crystal & space group & case & theory & volume [Å³ per atom] & experiment \\
\hline
B2 LiCl & - & - & DFT-PBE & 17.5 & LiCl (Fm-3m): volume 17.00 Å³/atom (diffraction) \\
Sc$_{2}$AlN$_{3}$ & P-3m1 & - & DFT (LDA) & 10.0 & - \\
moganite (SiO2) & C2/c & - & PET-OMat-S (machine-learned potential) & 13.7 & volume 12.67 Å³/atom (298 K, diffraction) \\
ordered AlP$_{0.25}$As$_{0.75}$ & Amm2 & - & r²SCAN+rVV10 & 22.1 & - \\
CuGaO2 & R3m & +1.5% uniaxial strain along [11-20] & MACE-MPA-0 (machine-learned potential) & 12.6 & unstrained CuGaO2 (R-3m): volume 11.32 Å³/atom (diffraction) \\
CdZn4S5 & R3m & - & PET-OMAD-S (machine-learned potential) & 20.3 & - \\
Co2NiCu2 & Imm2 & +0.5% biaxial strain in the (010) plane & MACE-MPA-0 (machine-learned potential) & 11.4 & - \\
I-AuBr & I41/amd & +1% biaxial strain in the (110) plane & PBE+D3(BJ) & 28.1 & unstrained AuBr (I41/amd): volume 27.85 Å³/atom (diffraction) \\
InGaO$_{3}$ & Cm & ε_[010] = +3%, uniaxial & DFT-PBEsol & 12.2 & unstrained InGaO3 (P63/mmc): volume 11.42 Å³/atom (diffraction) \\
K$_{2}$Br$_{3}$ & R-3c & at a pressure of 2 GPa & CHGNet 0.3.0 (machine-learned potential) & 32.7 & - \\
GaAl$_{2}$PAs$_{2}$ & P3m1 & ε_[0001] = -0.75%, uniaxial & PBEsol+D3 & 21.7 & - \\
ReNbTe4 & P3m1 & at 1.5 GPa & rev-vdW-DF2 & 25.0 & - \\
D022 VNi3 & I4/mmm & at 4.5 GPa & MACE-MPA-0 (machine-learned potential) & 11.1 & VNi3 (I4/mmm) at ambient pressure: volume 11.31 Å³/atom (diffraction) \\
WMo$_{2}$GeSi$_{5}$ & Cm & ε_[010] = -2.4%, uniaxial & DFT-r2SCAN & 13.4 & - \\
211 MAX phase V$_{2}$AlC & - & (0001) plane strained biaxially by +1% & PET-OMAD-S (machine-learned potential) & 11.8 & - \\
GaP & - & - & PET-OMat-S (machine-learned potential) & 20.9 & volume 20.24 Å³/atom (diffraction) \\
ordered Si$_{0.5}$Ge$_{0.5}$C$_{7}$ & Imm2 & (100) plane strained biaxially by +0.75% & DFT-PBE & 7.2 & - \\
Ba$_{3}$ZrRu$_{2}$O$_{9}$ & P6$_{3}$/mmc & - & PET-OMAD-S (machine-learned potential) & 13.6 & volume 13.76 Å³/atom (diffraction) \\
ordered In$_{0.8}$Ga$_{0.2}$Sb & Imm2 & ε_[001] = -2.4%, uniaxial & PET-OMAD-S (machine-learned potential) & 33.1 & - \\
ordered Si$_{0.5}$Sn$_{0.5}$ & P6$_{3}$/mmc & - & LAK & 23.3 & - \\
ordered ScGe$_{0.5}$Si$_{0.5}$ & Amm2 & (001) plane strained biaxially by +1% & MACE-MPA-0 (machine-learned potential) & 18.9 & - \\
CoFe & Imma & (001) plane strained biaxially by -0.8% & MACE-MPA-0 (machine-learned potential) & 11.5 & unstrained CoFe (Pm-3m): volume 11.66 Å³/atom (diffraction) \\
TiWGe & P-62m & (11-20) plane strained biaxially by -0.5% & DFT-r2SCAN & 15.6 & - \\
In$_{4}$GaPAs$_{4}$ & I4mm & - & PET-OMat-S (machine-learned potential) & 22.8 & - \\
ordered Mg$_{0.125}$Zn$_{0.875}$O & Cm & ε_[100] = +1%, uniaxial & DFT-PBEsol & 11.9 & - \\
cubic RbMgF$_{3}$ & - & - & DFT-PBEsol & 13.4 & - \\
NaTlO & P6$_{3}$mc & (0001) plane strained biaxially by -0.5% & DFT-r2SCAN & 19.8 & - \\
ordered NbS$_{0.5}$Se$_{1.5}$ & P-3m1 & - & GFN1-xTB (tight binding) & 17.4 & - \\
ReSSe & P-3m1 & (0001) plane strained biaxially by -1% & PBE+D3(BJ) & 17.7 & - \\
KLiNb$_{2}$O$_{6}$ & R3m & (0001) plane strained biaxially by +1.6% & DFT-r2SCAN & 16.0 & - \\
LiAgF$_{2}$ & Cm & ε_[100] = -2.4%, uniaxial & PET-MAD-S 1.6 (machine-learned potential) & 11.6 & - \\
CeZr & R-3m & (0001) plane strained biaxially by +1% & DFT-PBEsol & 24.2 & - \\